Computed values

[DFT (PBE)] InGaO3 (space group Cm), +2.4% biaxial strain in the (001) plane: electron band mass = 0.18 mₑ
[WC] InAg5AsO6 (space group #149): density of states within about 0.4 eV of the Fermi energy = 0.137 states/eV per atom
[PBE+U] SnMn5La3O14 (space group #150): a-axis length = 8.293 Å, unit-cell parameter c = 5.435 Å
[DFT (PBE)] SnGeO3 (space group Cm): ρ = 5.273 g/cm3, average nearest-neighbour interatomic distance = 1.908 Å, a-axis length = 14.28 Å, b = 2.969 Å, unit-cell parameter c = 7.117 Å, cell angle beta (conventional cell) = 92.59 °
[DFT (PBE)] Sn3Se5S, 2D sheet, +1% in-plane biaxial strain (remark: doubtful): E_vac − E_VBM = 6.26 eV
[DFT (PBE)] MnI2, 2D sheet: hole effective mass (harmonic mean over directions) = 0.549 mₑ, maximum local spin moment = 4.471 Bohr magnetons
[PET-MAD-S 1.6 (machine-learned potential)] heazlewoodite (Ni3S2): average volume per atom = 13.1 Å^3/atom [experimental value: volume 13.60 Å³/atom (diffraction)]
[DFT (PBEsol)] Al2Ta5TiC4 (space group #156), under uniaxial strain of -2.4% in the [11-20] direction, other dimensions fixed: density of states within about 0.4 eV of the Fermi energy = 0.269 states/eV per atom
[PET-OMat-S (machine-learned potential)] CoNi2Mn (space group #156): bulk modulus B_0 = 146 GPa
[DFT (PBE)] SnOS (space group #198) (remark: doubtful): shear modulus (VRH average) = 11.68 GPa, modulus of elasticity (Hill average) = 33.57 GPa, c11 = 103.8 GPa, c12 = 81.70 GPa, c44 = 12.10 GPa, Poisson's ratio (Hill) = 0.437
[PBEsol+U] YGdAs2 (space group #166): density of states within about 0.2 eV of the Fermi energy = 0.121 states/eV per atom, electron spin polarization in an energy window around E_F = 8.36 %, maximum local spin moment = 7.034 Bohr magnetons
[DFT (PBEsol)] AlGaO3 (space group #8), +2% (001) biaxial strain, out-of-plane dimension fixed: strain-induced change in total energy = 9.625 meV/atom, mean in-plane stress σ_∥ (positive = tensile) = 7.884 GPa